cubic perovskite CaCrO₃ by DFT-r2SCAN (remark: not the ground state) → average DOS within approximately ±0.2 eV of the Fermi level 0.733 states/eV per atom, spin polarisation of the electronic states near the Fermi level 100 %, highest spin magnetic moment among all atomic sites 1.749 Bohr magnetons [lab value: CaCrO3 (perovskite, Pnma): ordered moment 1.2 μB (for Cr, quoted experimental value)]
Nb₃GeN (space group Cmcm), at the lattice parameters of V₃GeN by DFT-PBEsol → average DOS within approximately ±0.2 eV of the Fermi level 0.366 states/eV per atom
KPbTa₂O₆ (space group Fm-3m), under uniaxial strain of +2% in the [110] direction by DFT-r2SCAN → average DOS within approximately ±0.2 eV of the Fermi level 0.238 states/eV per atom, energy relative to the unstrained structure 3.400 meV/atom, uniaxial stress (tension positive) 4.279 GPa
FeRh₄ZnIn₂ (space group P4/mmm) by HSE12 → average DOS within approximately ±0.2 eV of the Fermi level 0.142 states/eV per atom, spin polarisation of the electronic states near the Fermi level -25.35 %, highest spin magnetic moment among all atomic sites 3.812 Bohr magnetons
FeNi₂Sb (space group Fm-3m) by LDA (VWN) (remark: not the ground state) → average DOS within approximately ±0.2 eV of the Fermi level 1.260 states/eV per atom, average vF 2.357 10⁵ m/s, spin polarisation of the electronic states near the Fermi level -63.44 %, highest spin magnetic moment among all atomic sites 2.643 Bohr magnetons
ZrTiMoCo (space group P4mm) by DFT-r2SCAN → average DOS within approximately ±0.2 eV of the Fermi level 0.828 states/eV per atom, average vF 3.493 10⁵ m/s, spin polarisation of the electronic states near the Fermi level -6.25 %, highest spin magnetic moment among all atomic sites 1.216 Bohr magnetons
TiSi₃VC₅ (space group P3m1) by DFT-r2SCAN → average DOS within approximately ±0.2 eV of the Fermi level 0.312 states/eV per atom
PbCdTeSe (space group P4/mmm) by PBEsol+D3(BJ) → average DOS within approximately ±0.2 eV of the Fermi level 0.165 states/eV per atom, average vF 6.861 10⁵ m/s
Ta₂TiSiC₄ (space group P3m1) by N12-SX → average DOS within approximately ±0.2 eV of the Fermi level 0.338 states/eV per atom
Au₆InAl (space group P4/mmm), at the lattice parameters of Pt₆InAl by DFT (LDA) → average DOS within approximately ±0.2 eV of the Fermi level 0.298 states/eV per atom
Mn2Fe3Ni2 (space group I4mm), -3% biaxial strain in the (110) plane, other dimensions held by DFT-PBEsol (remark: doubtful: the average over energy may be far from the value at the Fermi level itself, and can even change the other way) → average DOS within approximately ±0.2 eV of the Fermi level 1.146 states/eV per atom
PtCu₅Ti₄ (space group P3m1) by DFT-PBEsol → average DOS within approximately ±0.2 eV of the Fermi level 0.795 states/eV per atom
L12 Fe₃Ga by PBEsol+SOC → average DOS within approximately ±0.2 eV of the Fermi level 0.564 states/eV per atom, highest spin magnetic moment among all atomic sites 2.305 Bohr magnetons, maximum absolute site-resolved orbital moment m_orb 0.059 Bohr magnetons [lab value: Fe3Ga (Fm-3m): ordered moment 1.5 μB (for Fe, 298 K, site A)]
Nb₂Co₇ (space group C2/m), under biaxial strain of -1.6% in the (100) plane by DFT-r2SCAN → average DOS within approximately ±0.2 eV of the Fermi level 1.186 states/eV per atom, spin polarisation of the electronic states near the Fermi level -48.93 %, highest spin magnetic moment among all atomic sites 1.483 Bohr magnetons
Y₃Cu₄Al₂ (space group C2/m) by r2SCAN+SOC → average DOS within approximately ±0.2 eV of the Fermi level 0.618 states/eV per atom
D019 WIr₃ (space group P6₃/mmc), +6.75% [11-20]/[1-100] shear strain by DFT-HSE06 → average DOS within approximately ±0.2 eV of the Fermi level 0.435 states/eV per atom
V₂Pt₃ (space group Immm) by SCAN+rVV10 → average DOS within approximately ±0.2 eV of the Fermi level 0.771 states/eV per atom
Ca8Co (space group Fm-3m), -0.75% uniaxial strain along [110] by HSE12s (remark: doubtful) → average DOS within approximately ±0.2 eV of the Fermi level 0.613 states/eV per atom
Al₂TaC₂ (space group Immm) by DFT-PBEsol → average DOS within approximately ±0.2 eV of the Fermi level 0.398 states/eV per atom, arithmetic mean of the Voigt and Reuss shear moduli 79.59 GPa, isotropic Young's modulus in the Voigt–Reuss–Hill (VRH) scheme 209.0 GPa, νH 0.313, longitudinal sound velocity vl (polycrystalline) 6.320 km s⁻¹, speed of sound (shear waves, polycrystal) 3.299 km s⁻¹
Mn₂CoPt₂Pd₃ (space group Amm2), external pressure of 5 GPa by DFT-PBEsol → average DOS within approximately ±0.2 eV of the Fermi level 1.104 states/eV per atom, spin polarisation of the electronic states near the Fermi level 4.58 %, highest spin magnetic moment among all atomic sites 3.540 Bohr magnetons
In₄BiS₃ (space group I4/mmm), external pressure of 1.5 GPa by BEEF-vdW → average DOS within approximately ±0.2 eV of the Fermi level 0.365 states/eV per atom
monoclinic NbTe₂ (space group C2/m), under biaxial strain of +4.5% in the (010) plane by DFT-PBEsol → average DOS within approximately ±0.2 eV of the Fermi level 0.433 states/eV per atom, energy relative to the unstrained structure 23.93 meV/atom, avg. in-plane stress (+ = tension) 3.295 GPa
MgZr2Mo (space group P4/mmm), +1.5% uniaxial strain along [001] by DFT-r2SCAN → average DOS within approximately ±0.2 eV of the Fermi level 0.916 states/eV per atom, average vF 3.217 10⁵ m/s, energy relative to the unstrained structure 0.682 meV/atom, uniaxial stress (tension positive) 0.699 GPa
V₃Ru₃Ga₂ (space group R3m) by DFT-r2SCAN (remark: doubtful: the average over energy may be far from the value at the Fermi level itself, and can even change the other way) → average DOS within approximately ±0.2 eV of the Fermi level 0.555 states/eV per atom
C15 ZrCo₂ by DFT-r2SCAN → average DOS within approximately ±0.2 eV of the Fermi level 1.217 states/eV per atom, arithmetic mean of the Voigt and Reuss shear moduli 92.30 GPa, isotropic Young's modulus in the Voigt–Reuss–Hill (VRH) scheme 240.1 GPa, elastic modulus C11 302.2 GPa, elastic modulus C12 150.5 GPa, elastic modulus C44 105.3 GPa [lab value: C11 233 GPa]
HfFeNi₆ (space group P4/mmm), under uniaxial strain of +2% in the [001] direction by AM05 → average DOS within approximately ±0.2 eV of the Fermi level 0.569 states/eV per atom, spin polarisation of the electronic states near the Fermi level -30.63 %, highest spin magnetic moment among all atomic sites 2.985 Bohr magnetons
Ti3Co5Al2 (space group P4/mmm), +1.2% biaxial strain in the (001) plane by WC → average DOS within approximately ±0.2 eV of the Fermi level 0.762 states/eV per atom, spin polarisation of the electronic states near the Fermi level 18.77 %, highest spin magnetic moment among all atomic sites 0.876 Bohr magnetons
alpha-Ti (space group P6₃/mmc), (11-20) plane strained biaxially by +1%, remaining dimensions unchanged by r2SCAN-L → average DOS within approximately ±0.2 eV of the Fermi level 1.080 states/eV per atom, average vF 2.653 10⁵ m/s, energy relative to the unstrained structure 1.738 meV/atom, avg. in-plane stress (+ = tension) 2.555 GPa
Hf₂Co₂Ag (space group P4/mbm) by DFT-HSE06 → average DOS within approximately ±0.2 eV of the Fermi level 0.504 states/eV per atom, arithmetic mean of the Voigt and Reuss shear moduli 73.36 GPa, isotropic Young's modulus in the Voigt–Reuss–Hill (VRH) scheme 189.6 GPa, elastic modulus C11 228.4 GPa, elastic modulus C12 135.3 GPa, elastic modulus C13 87.69 GPa
SnCd₂S₂Se (space group I4mm), under biaxial strain of -0.75% in the (110) plane by DFT-PBEsol → average DOS within approximately ±0.2 eV of the Fermi level 0.166 states/eV per atom, energy relative to the unstrained structure 1.275 meV/atom, avg. in-plane stress (+ = tension) -1.129 GPa
VSi (space group P2₁3) by rMS-RPBEl → average DOS within approximately ±0.2 eV of the Fermi level 0.470 states/eV per atom
BaCa₂Cu₂Al₂ (space group R-3m) by DFT-r2SCAN → average DOS within approximately ±0.2 eV of the Fermi level 0.684 states/eV per atom